Simulation summary

Al1 O4 W1 in Cmmm, #65, Mo incorporated on the W sublattice (Mo_W), on 1 of 4 sublattice sites | DFT (r2SCAN) | unit cell dimension a: 6.330 Å | lattice parameter b: 6.626 Å | c-axis length: 2.830 Å | doped-site bond distance d_avg, averaged over the 6 nearest neighbours: 1.987 Å | ΔV_atom/V_atom: -0.052 %
Zr3Zn4Se in I4/mcm, In substituting for Zn, 1 in 16 | DFT (r2SCAN) | substitution energy: 0.34 eV
Al1 As6 In5 in P31m, #157, neutral missing In atom (v_In) (site 1 of 2), 36-atom supercell, elemental reference states | DFT (LDA) (remark: doubtful: it includes the strain energy of another functional's geometry) | E_form: 3.52 eV
Gd2Sn2O7 in Fd-3m, Cl substituting for O (next to 4 Gd), 1 in 28 | DFT (r2SCAN) | calculated max. energy gap near E_F: 3.108 eV | calculated energy separation between the highest filled and lowest empty states: 0.000 eV; vs measured: undoped Gd2Sn2O7 (Fd-3m): band gap = 4.9 eV (experimental value quoted from Pei et al.)